First-principles data

Cd4ZnS2Se3 in Imm2 by PBEsol → volume 25.5 Å³/atom
rhombohedral magnesium nickel oxide MgNiO2 in No. 166 by PBE → volume 9.4 Å³/atom
marcasite-type RuAs2 in No. 58 by PBE → volume 17.3 Å³/atom [experiment: volume = 16.61 Å³/atom (diffraction)]
hexagonal ScNi6AsP3 in No. 187, +1.2% uniaxial strain along [0001] by PET-OMAD-S (machine-learned potential) → volume 12.1 Å³/atom
gamma-GaSe in R3m, +3% biaxial strain in the (0001) plane by PBE+D3(BJ) → volume 25.5 Å³/atom [experiment: unstrained GaSe (P63/mmc): volume = 24.24 Å³/atom (diffraction)]
LiCaSn in P63/mmc by PET-OMAD-S (machine-learned potential) → volume 25.4 Å³/atom
trigonal WMo2S4Se2 in No. 156, +0.75% uniaxial strain along [1-100] by rev-vdW-DF2 → volume 18.8 Å³/atom
ZnAl2O4 spinel in Fd-3m, -2.4% uniaxial strain along [001] by rigid-ion Morse (force field) → volume 9.3 Å³/atom [experiment: unstrained ZnAl2O4 (Fd-3m): volume = 9.44 Å³/atom (diffraction)]
orthorhombic titanium iridium oxide TiIr3O8 in No. 65 by SevenNet-0 (machine-learned potential) → volume 11.0 Å³/atom
monoclinic YLuSi2O7 in No. 5, +1.6% uniaxial strain along [001] by PBEsol → volume 12.8 Å³/atom
hexagonal KCaCO3F in No. 187 by PBEsol → volume 14.2 Å³/atom [experiment: volume = 14.32 Å³/atom (293 K, diffraction)]
tetragonal ordered Cs0.5K0.5GeCl3 in No. 123 by MACE-MPA-0 (machine-learned potential) → volume 30.0 Å³/atom
Si2GeO6 in C222 by rigid-ion Morse (force field) → volume 14.9 Å³/atom
monoclinic LiFeS2O8 in No. 12, at 6 GPa by MACE-MPA-0 (machine-learned potential) → volume 10.6 Å³/atom
tetragonal sodium strontium calcium phosphide Na5SrCaP3 in No. 119 by PET-OMat-S+D3(BJ) (machine-learned potential) → volume 24.5 Å³/atom
rhombohedral Zr4SiO10 in No. 166 by PBEsol → volume 10.3 Å³/atom
tetragonal RuIrGeSi in No. 99, -0.5% biaxial strain in the (001) plane by r2SCAN → volume 13.4 Å³/atom
monoclinic Rb3Ge3Br2ClI6 in No. 8, -1.5% biaxial strain in the (001) plane by PBEsol → volume 36.4 Å³/atom
cubic iron nitride Fe4N in No. 221 by rSCAN (remark: doubtful) → volume 10.9 Å³/atom [experiment: Fe4N (P-43m): volume = 10.89 Å³/atom (diffraction)]
Zn3O2S in Imm2 by LDA → volume 13.5 Å³/atom
Al in I41/amd by LDA → volume 18.4 Å³/atom [experiment: Al (Fm-3m): volume = 16.41 Å³/atom (diffraction)]
tetragonal barium manganese cobalt arsenide BaMnCoAs2 in No. 119 by vdW-DF-C09 (remark: doubtful) → volume 19.6 Å³/atom
Ti2Nb3CrN6 in P3m1 by PET-OMat-S (machine-learned potential) → volume 10.2 Å³/atom
orthorhombic cesium mercury sulfide Cs2HgS2 in No. 55, -2.4% biaxial strain in the (010) plane by MACE-MPA-0 (machine-learned potential) → volume 37.8 Å³/atom